{"compound": "Nb₂Li₁₆N₈O", "space_group": "R3̄", "system": "substitutional sodium on the lithium site (NaLi) (next to 5 Li and 4 N), 1 out of 16", "method": "HSE06@PBE", "calculated max. energy gap near E_F [eV]": 4.379, "calculated E_LUMO − E_HOMO [eV]": 4.379}
{"compound": "GaSe", "system": "sheet", "method": "DFT-PBEsol", "calculated max. energy gap near E_F [eV]": 1.946, "calculated E_LUMO − E_HOMO [eV]": 1.946}
{"compound": "Al₂GaIn₃Sb₆", "space_group": "P4̄m2", "method": "DFT-r2SCAN", "calculated max. energy gap near E_F [eV]": 0.585, "calculated E_LUMO − E_HOMO [eV]": 0.585}
{"compound": "HgTe", "space_group": "P3221", "system": "Sb substituting for Te, under +2.25% of biaxial strain in the (0001) plane, 1 in 12", "method": "DFT-r2SCAN", "calculated max. energy gap near E_F [eV]": 0.632, "calculated E_LUMO − E_HOMO [eV]": 0.000, "measured": "undoped HgTe (F-43m): band gap = 0.0 eV (300 K)"}
{"compound": "SrBaF₄", "space_group": "R3̄m", "method": "DFT-r2SCAN", "calculated max. energy gap near E_F [eV]": 7.080, "calculated E_LUMO − E_HOMO [eV]": 7.080}
{"compound": "Li4Co3OF8", "space_group": "Cm", "method": "HSE03", "calculated max. energy gap near E_F [eV]": 3.487, "calculated E_LUMO − E_HOMO [eV]": 3.487, "highest spin moment of any atom [μ_B]": 2.662}
{"compound": "GeSi₅", "space_group": "P3m1", "method": "DFT-PBEsol", "calculated max. energy gap near E_F [eV]": 0.512, "calculated E_LUMO − E_HOMO [eV]": 0.512}
{"compound": "defect chalcopyrite Ga₂CdSe₄", "system": "substitutional mercury on the gallium site (HgGa) (site 1 of 2), 1 out of 10", "method": "DFT-PBEsol", "calculated max. energy gap near E_F [eV]": 1.198, "calculated E_LUMO − E_HOMO [eV]": 0.000, "measured": "undoped Ga2CdSe4 (I-4): band gap = 2.43 eV (single crystal, photoelectric measurements)"}
{"compound": "ZnK₄PAs", "space_group": "R3m", "system": "neutral zinc-site vacancy (VZn), calculated in a cell of 28 atoms", "method": "DFT-PBEsol", "calculated max. energy gap near E_F [eV]": 0.750, "calculated E_LUMO − E_HOMO [eV]": 0.017}
{"compound": "Zn₂CdMg₃O₆", "space_group": "P3m1", "system": "neutral oxygen-site vacancy (VO) (next to 1 Mg and 3 Zn), calculated in a cell of 36 atoms", "method": "DFT (LDA)", "calculated max. energy gap near E_F [eV]": 0.594, "calculated E_LUMO − E_HOMO [eV]": 0.594}
{"compound": "KNO₃", "space_group": "R3m", "method": "HSE06@PBE", "calculated max. energy gap near E_F [eV]": 5.165, "calculated E_LUMO − E_HOMO [eV]": 5.165}
{"compound": "Bi2Sb2SeTe5", "system": "sheet", "method": "WC", "calculated max. energy gap near E_F [eV]": 0.657, "calculated E_LUMO − E_HOMO [eV]": 0.657}
{"compound": "Sb₂Se₂Te", "system": "neutral antisite antimony on the selenium sublattice (SbSe) in a sheet, calculated in a cell of 35 atoms", "method": "DFT (LDA)", "calculated max. energy gap near E_F [eV]": 0.722, "calculated E_LUMO − E_HOMO [eV]": 0.000}
{"compound": "corundum-type In2O3", "space_group": "R-3c", "method": "optB86b-vdW", "calculated max. energy gap near E_F [eV]": 1.204, "calculated E_LUMO − E_HOMO [eV]": 1.204, "measured": "optical gap = 3.7 eV (corundum (α))"}
{"compound": "vacancy-ordered double perovskite Rb₂TeBr₆", "system": "neutral bromine-site vacancy (VBr), calculated in a cell of 36 atoms", "method": "DFT-r2SCAN", "calculated max. energy gap near E_F [eV]": 0.812, "calculated E_LUMO − E_HOMO [eV]": 0.812, "measured": "undoped Rb2TeBr6 (Fm-3m): optical gap = 2.07 eV (powder, UV-visible absorption edge)"}
{"compound": "Ge₃Si₃N₈", "space_group": "R3", "method": "HSE06@PBE", "calculated max. energy gap near E_F [eV]": 4.642, "calculated E_LUMO − E_HOMO [eV]": 4.642}
{"compound": "zincblende CdS", "space_group": "F4̄3m", "system": "neutral interstitial hydrogen atom (Hᵢ), calculated in a cell of 32 atoms", "method": "DFT-PBE", "calculated max. energy gap near E_F [eV]": 1.152, "calculated E_LUMO − E_HOMO [eV]": 0.000, "measured": "undoped CdS (zincblende, F-43m): band gap = 2.4 eV (300 K, direct)"}
{"compound": "Pb₃MgO₄", "space_group": "P4mm", "system": "neutral lead-site vacancy (VPb) (site 1 of 3), calculated in a cell of 32 atoms", "method": "DFT-HSE06", "calculated max. energy gap near E_F [eV]": 2.271, "calculated E_LUMO − E_HOMO [eV]": 0.000}
{"compound": "rocksalt MgSe", "space_group": "Fm3̄m", "method": "PBE+D3", "calculated max. energy gap near E_F [eV]": 1.863, "calculated E_LUMO − E_HOMO [eV]": 1.863, "measured": "MgSe (zinc blende, F-43m): band gap = 4.05 eV (300 K)"}
{"compound": "ReSTe", "space_group": "I4̄m2", "method": "DFT-HSE06", "calculated max. energy gap near E_F [eV]": 0.542, "calculated E_LUMO − E_HOMO [eV]": 0.542}
{"compound": "HfSiC2", "space_group": "Cm", "method": "DFT-PBE", "calculated max. energy gap near E_F [eV]": 0.925, "calculated E_LUMO − E_HOMO [eV]": 0.925}
{"compound": "Al₂O₃", "space_group": "R3̄", "system": "neutral aluminum-site vacancy (VAl) (site 3 of 3), calculated in a cell of 40 atoms", "method": "RPBE", "calculated max. energy gap near E_F [eV]": 5.621, "calculated E_LUMO − E_HOMO [eV]": 0.084, "measured": "undoped Al2O3 (sapphire, R-3c): band gap = 9.25 eV"}
{"compound": "CuP2", "space_group": "P21/c", "method": "DFT-HSE06", "calculated max. energy gap near E_F [eV]": 1.465, "calculated E_LUMO − E_HOMO [eV]": 1.465, "measured": "band gap = 1.51 eV (optical absorption edge at room temperature)"}
{"compound": "Al₅GaP₃As₃", "space_group": "P3m1", "system": "neutral antisite phosphorus on the arsenic sublattice (PAs) (site 2 of 3), calculated in a cell of 48 atoms", "method": "DFT-HSE06", "calculated max. energy gap near E_F [eV]": 1.954, "calculated E_LUMO − E_HOMO [eV]": 1.954}
{"compound": "SnGeSSe", "space_group": "Pm", "system": "neutral antisite sulfur on the selenium sublattice (SSe) (next to 2 Ge and 1 Sn), calculated in a cell of 32 atoms", "method": "DFT-HSE06", "calculated max. energy gap near E_F [eV]": 1.172, "calculated E_LUMO − E_HOMO [eV]": 1.172}
{"compound": "GaSBr", "space_group": "Pmmn", "system": "substitutional iodine on the bromine site (IBr), 1 out of 8", "method": "HSE06@PBE", "calculated max. energy gap near E_F [eV]": 2.153, "calculated E_LUMO − E_HOMO [eV]": 2.153}
{"compound": "α-quartz GeO₂", "method": "DFT (LDA)", "calculated max. energy gap near E_F [eV]": 3.255, "calculated E_LUMO − E_HOMO [eV]": 3.255, "measured": "band gap = 6.6 eV (hexagonal, quartz type)"}
{"compound": "SrBe3O4", "space_group": "P-62c", "system": "neutral O vacancy (3-fold site), 48-atom cell", "method": "HSE06@PBE", "calculated max. energy gap near E_F [eV]": 2.774, "calculated E_LUMO − E_HOMO [eV]": 2.723}
{"compound": "Sn₂Si₃Ge₅", "space_group": "Cm", "method": "HSE06@PBE", "calculated max. energy gap near E_F [eV]": 0.876, "calculated E_LUMO − E_HOMO [eV]": 0.876}
{"compound": "monoclinic GaInO₃", "space_group": "C2/m", "system": "substitutional zinc on the gallium site (ZnGa), doped with 12.5% zinc", "method": "r2SCAN0", "calculated max. energy gap near E_F [eV]": 2.436, "calculated E_LUMO − E_HOMO [eV]": 1.669, "cell spin magnetic moment [μ_B]": 1, "highest spin moment of any atom [μ_B]": 0.604, "measured": "undoped GaInO3 (β-Ga2O3 type, C2/m): band gap = 3.3 eV (approximate)"}
{"compound": "ferroelectric orthorhombic ZrO₂", "system": "neutral oxygen-site vacancy (VO) (4-fold site), calculated in a cell of 24 atoms", "method": "HSE06@PBE", "calculated max. energy gap near E_F [eV]": 3.267, "calculated E_LUMO − E_HOMO [eV]": 1.952, "measured": "undoped ZrO2 (P21/c): band gap = 5.5 eV"}
{"compound": "Ge₃Si₇", "space_group": "C2", "method": "HSE06@PBE", "calculated max. energy gap near E_F [eV]": 1.104, "calculated E_LUMO − E_HOMO [eV]": 1.104, "measured": "Si0.7Ge0.3 (alloy, amorphous): optical gap = 1.55 eV (film, hydrogenated (a-Si1-xGex:H), glow discharge)"}